DFT results

At the MACE-MPA-0+D3(BJ) (machine-learned potential) level, SnSi₃O₈ in #5 (remark: without LO-TO splitting) shows a maximum zone-center phonon frequency (no LO-TO splitting) of 1123 cm-1.
According to DFT (PBEsol), AgAl in P-6m2 (+2.4% biaxial strain in the (0001) plane) (remark: without LO-TO splitting) has a maximum zone-center phonon frequency (no LO-TO splitting) of 258 cm-1.
At the DFT (PBE) level, gallium monophosphide (-1.2% biaxial strain in the (001) plane) (remark: without LO-TO splitting) shows a maximum zone-center phonon frequency (no LO-TO splitting) of 350 cm-1. As measured, unstrained GaP (zinc blende, F-43m) has a highest zone-centre phonon of 367 cm⁻¹ (Raman spectroscopy).
According to MACE-MPA-0 (machine-learned potential), SiGe in P3m1 (+1% biaxial strain in the (0001) plane) (remark: without LO-TO splitting) has a maximum zone-center phonon frequency (no LO-TO splitting) of 398 cm-1. Measurements on Si0.5Ge0.5 (diamond-type random alloy, Fd-3m) find a highest zone-centre phonon of 490 cm⁻¹ (film, 300 K, Raman scattering).
According to revPBE, rutile zinc(II) fluoride in #136 (remark: without LO-TO splitting) has a maximum zone-center phonon frequency (no LO-TO splitting) of 477 cm-1. In the lab, it shows a highest zone-centre phonon of 522 cm⁻¹ (rutile, single crystal, B2g mode).
According to MACE-MPA-0 (machine-learned potential), Hg₂BiCl in #160 (remark: without LO-TO splitting) has a maximum zone-center phonon frequency (no LO-TO splitting) of 131 cm-1.
At the r2SCAN meta-GGA level, TaVN₂ in #187 (+2% biaxial strain in the (0001) plane) (remark: without LO-TO splitting) shows a maximum zone-center phonon frequency (no LO-TO splitting) of 629 cm-1.
At the PBE+D3(BJ) level, Al₂TeSe in #160 (remark: without LO-TO splitting) shows a maximum zone-center phonon frequency (no LO-TO splitting) of 447 cm-1.